- SrCu2As2 [P-3m1, No. 164], (0001) in-plane biaxial strain of -1.2%: DFT-PBEsol V/N 19.9 Å³ per atom
- Au2ZnSnS4 [I-42m], on the lattice of Au2ZnSnSe4: RPBE theoretical VBM–CBM gap 0.00 eV
- Mn3Ga [Pm-3n]: PET-OMat-S (machine-learned potential) (remark: without LO-TO splitting) maximum zone-center phonon frequency (no LO-TO splitting) 302 cm⁻¹
- CdSiNSb [P3m1, No. 156], +0.75% strain applied along the [1-100] axis: MACE-MPA-0 (machine-learned potential) (remark: without LO-TO splitting) maximum zone-center phonon frequency (no LO-TO splitting) 784 cm⁻¹
- H4MnO2BrCl [Cm], +1% uniaxial strain along [010]: DFT-PBE total magnetic moment per atom 0.56 μ_B/atom
- NbW3 [Cmmm, No. 65]: DFT-PBEsol N(E) within ~0.2 eV of EF 0.398 states/eV per atom, mean magnitude of the group velocity on the Fermi surface 7.469 10⁵ m/s
- MgHgSe10 [C2/m, No. 12]: DFT-PBEsol E_form -0.08 eV per atom
- Li3Ag5O4 [C2/m, No. 12]: DFT-r2SCAN hole effective mass mh* harmonically averaged over directions 0.907 mₑ, G_VRH 10.84 GPa, Hill-averaged Young's modulus 30.44 GPa, VRH Poisson's ratio 0.404, longitudinal sound velocity vl (polycrystalline) 3.387 km s⁻¹
- Zn3O2S [Imm2, No. 44]: MACE-MPA-0 (machine-learned potential) V/N 14.4 Å³ per atom
- Bi2YLuO6 [P3m1, No. 156]: DFT-PBEsol theoretical lowest direct bandgap 2.134 eV
- Ga2TeSe, 2D slab: HSE06@PBE (remark: doubtful) E_vac − E_CBM 3.70 eV
- Li2AgGe [R-3m], at 1.5 GPa: PET-OMAD-S (machine-learned potential) V/N 14.5 Å³ per atom [experiment: Li2AgGe (R-3m) at ambient pressure: volume 15.20 Å³/atom (150 K, diffraction)]
- TiCrC2 [P4/mmm]: r²SCAN+rVV10 (remark: doubtful; without LO-TO splitting) maximum zone-center phonon frequency (no LO-TO splitting) 727 cm⁻¹
- Cd2SeS [Pmn2_1, No. 31], (001) in-plane biaxial strain of +0.5%: DFT-r2SCAN E_strain 0.181 meV/atom, average in-plane normal stress (+ tensile, − compressive) 0.219 GPa
- GaB3N2P2 [P3m1, No. 156], fixed AlB3N2P2 cell: r²SCAN+rVV10 hole effective mass mh* harmonically averaged over directions 1.298 mₑ
- Zn2GeSiN4 [Pc, No. 7]: PET-OMat-S (machine-learned potential) lowest Γ-point phonon frequency excluding acoustic modes (imaginary reported as negative) 128.6 cm⁻¹
- LaLuCO [R3m, No. 160], -1.5% strain applied along the [0001] axis: DFT-PBEsol unit-cell parameter a 3.567 angstrom, cell parameter along the c axis 17.34 angstrom, ρ 8.913 g/cm^3, mean nearest-neighbor separation 2.458 angstrom, shortest bond length from C to its first coordination sphere 2.450 angstrom, longest C bond length in the first coordination shell 2.541 angstrom
- MgCuO2 [P4mm], at 16 GPa: MS2 N(E) within ~0.4 eV of EF 0.244 states/eV per atom
- Al2GaP3 [Imm2, No. 44]: RPBE+D3 (remark: doubtful: it includes the strain energy of another functional's geometry) E_form -0.57 eV per atom
- K4CuAlF8 [C2/m, No. 12], (001) in-plane biaxial strain of -2%: DFT-PBEsol longest K bond length in the first coordination shell 3.353 angstrom, strain perpendicular to the (001) plane 1.911 %
- PbSnS2 [P4/mmm], on the lattice of PbSnSe2: DFT-PBE G_VRH 24.74 GPa, Hill-averaged Young's modulus 59.53 GPa, c11 64.78 GPa, c12 23.02 GPa, c13 12.14 GPa, c33 76.77 GPa
- SnSSe [R3m, No. 160], +1.6% strain applied along the [1-100] axis: DFT-PBE E_strain 1.169 meV/atom, uniaxial stress (tension positive) 0.869 GPa
- MgMnSe2 [Cm, No. 8]: PET-OMat-S+D3(BJ) (machine-learned potential) K0 51 GPa
- RbMg2AsSe [I-4m2], -1.5% biaxial strain in the (001) plane: PBE+D3(BJ) lowest Γ-point phonon frequency excluding acoustic modes (imaginary reported as negative) 27.90 cm⁻¹
- MoRh [R-3m, No. 166]: WC N(E) within ~0.2 eV of EF 0.893 states/eV per atom, mean magnitude of the group velocity on the Fermi surface 6.065 10⁵ m/s
- KScHf2O6 [Amm2, No. 38], fixed KScTi2O6 cell: DFT-r2SCAN (remark: doubtful) me* 2.27 mₑ
- EuSnN2 [P3m1, No. 156], (0001) in-plane biaxial strain of +1.6%: DFT-r2SCAN (remark: doubtful) spin polarization around the Fermi energy 80.76 %
- KNaCo4Se4 [C2/m]: DFT-PBE unit-cell parameter a 13.43 angstrom, unit-cell parameter b 3.864 angstrom, cell parameter along the c axis 7.715 angstrom, ρ 5.300 g/cm^3, mean nearest-neighbor separation 2.533 angstrom, angle β between the conventional lattice vectors a and c 106.1 °
- W3MoS2Se6 [P3m1, No. 156]: PBE+D3(BJ) theoretical VBM–CBM gap 0.64 eV
- ZnVO2S [P4/mmm, No. 123]: MACE-MPA-0 (machine-learned potential) V/N 14.8 Å³ per atom
- AlBN2 [P3m1, No. 156], strained +2.25% in shear between [1-100] and [11-20]: GLLB-SC theoretical lowest direct bandgap 6.901 eV
- SbMnO3 [I4mm]: r²SCAN+rVV10 total magnetic moment per atom 0.00 μ_B/atom